Simulation summary

Formula & Symmetry & Case & Method & Remark & Result & measured \\
\hline
monoclinic Sc$_{2}$GaN$_{3}$ & P2$_{1}$/m & - & DFT (r2SCAN) & without LO-TO splitting & ω$_{max}$(Γ) 679 cm⁻¹ & - \\
TaTi5C3N3 & P4mm & - & r2SCAN+SOC & - & atomic volume 10.0 Å^3/atom & - \\
tetragonal LiZn$_{2}$InO$_{4}$ & I$\bar{4}$2m & - & hybrid DFT (HSE06) & - & second-order elastic constant C$_{13}$ 93.29 GPa; second-order elastic constant C$_{33}$ 144.0 GPa; second-order elastic constant C$_{44}$ 60.66 GPa; Poisson's ratio ν$_{H}$ in the Hill approximation 0.343 & - \\
monoclinic ordered Zn$_{0.5}$Cd$_{0.25}$Hg$_{0.25}$S$_{0.75}$Se$_{0.25}$ & Pm & - & DFT-PBEsol & - & ΔE$_{f}$ -0.58 eV atom⁻¹ & - \\
trigonal ordered In$_{0.25}$Ga$_{0.75}$P$_{0.75}$Sb$_{0.25}$ & P3m1 & - & DFT (r2SCAN) & doubtful & κ$_{ph}$ ∥ c at room temperature 18.58 W m⁻¹ K⁻¹ & - \\
tetragonal LaPtGa$_{3}$ & I4mm & - & PET-OMAD-S (machine-learned potential) & - & bulk modulus B$_{0}$ 91 GPa & - \\
monoclinic Rb$_{2}$AcLaSe$_{4}$ & P2/m & - & SevenNet-l3i5 (machine-learned potential) & - & ΔE$_{f}$ -1.81 eV atom⁻¹ & - \\
orthorhombic KLi$_{2}$F$_{3}$ & Immm & - & DFT-PBEsol & - & a 3.446 angstrom; lattice constant b 4.022 angstrom; c lattice constant 9.908 angstrom; mass density 2.659 g/cm³; avg. NN distance r$_{NN}$ 2.034 angstrom & - \\
Al2Cu & C2/c & - & EAM (force field) & - & atomic volume 15.3 Å^3/atom & Al2Cu (I4/mcm): volume = 14.96 Å³/atom (diffraction) \\
HfNbN2 & P63/mmc & on the lattice of HfZrN2 & LDA+SOC & doubtful & near-Fermi-level density of states (DOS, window half-width ≈ 0.2 eV) 0.579 states/eV per atom & - \\
monoclinic AgMgCuSe$_{2}$ & P2/c & - & DD-r2SCANH & - & calculated energy band gap 2.54 eV & - \\
trigonal Zr$_{3}$Sn$_{2}$S$_{5}$Se$_{5}$ & P3m1 & - & r2SCAN+D3(BJ) & - & m$_{h}$* (harmonic average over directions) 0.295 m₀ & - \\
Cu2CdHfSe2Te2 & Fmm2 & +1% biaxial strain in the (001) plane & HISS & - & calculated energy band gap 1.93 eV & - \\
cubic ScTiNi$_{4}$ & F$\bar{4}$3m & - & r2SCAN+rVV10 & - & ΔE$_{f}$ -0.40 eV atom⁻¹ & - \\
cubic ordered Ca$_{3}$In$_{0.5}$Ga$_{0.5}$O & Fm$\bar{3}$m & - & r2SCAN+SOC & - & atomic volume 22.3 Å^3/atom & - \\
Cs2HgGeCl6 & Fm-3m & - & DFT (r2SCAN) & - & m$_{h}$* (harmonic average over directions) 0.497 m₀ & - \\
trigonal ordered Mg$_{0.25}$Cd$_{0.5}$Zn$_{0.25}$S & P3m1 & - & PET-MAD-S 1.6 (machine-learned potential) & - & second-order elastic constant C$_{44}$ 16.30 GPa; Poisson's ratio ν$_{H}$ in the Hill approximation 0.359; longitudinal sound speed in the polycrystalline material 4.703 km s⁻¹; shear sound speed (polycrystalline) 2.203 km s⁻¹; Debye temperature from elastic constants 258.8 K & - \\
monoclinic Sn$_{2}$Sb$_{2}$Te$_{4}$Se & Cm & - & DFT (r2SCAN) & - & mass density 5.982 g/cm³; avg. NN distance r$_{NN}$ 2.927 angstrom; a 13.91 angstrom; lattice constant b 6.138 angstrom; c lattice constant 9.817 angstrom; cell angle beta (conventional cell) 134.8 deg & - \\
trigonal ordered Mg$_{0.375}$Cd$_{0.125}$Zn$_{0.5}$S & P3m1 & - & DFT (r2SCAN) & - & a 3.919 angstrom; c lattice constant 25.75 angstrom; mass density 3.410 g/cm³; avg. NN distance r$_{NN}$ 2.372 angstrom & - \\
ScAg3As2O8 & C2/m & at 2 GPa & SevenNet-0 (machine-learned potential) & - & atomic volume 13.7 Å^3/atom & - \\
trigonal Ti$_{2}$CN$_{4}$ & P$\bar{3}$m1 & - & MACE-MPA-0 (machine-learned potential) & - & ΔE$_{f}$ -0.88 eV atom⁻¹ & - \\
rhombohedral CdB$_{2}$SiO$_{6}$ & R$\bar{3}$ & - & DFT (r2SCAN) & without LO-TO splitting & ω$_{max}$(Γ) 1264 cm⁻¹ & - \\
hexagonal YAuO$_{2}$ & P6$_{3}$/mmc & - & DFT (r2SCAN) & - & static relative permittivity 11.1 & - \\
rhombohedral Cu$_{3}$AsSe$_{3}$S & R3m & at 4 GPa & MN15-L & - & near-Fermi-level density of states (DOS, window half-width ≈ 0.2 eV) 0.218 states/eV per atom & - \\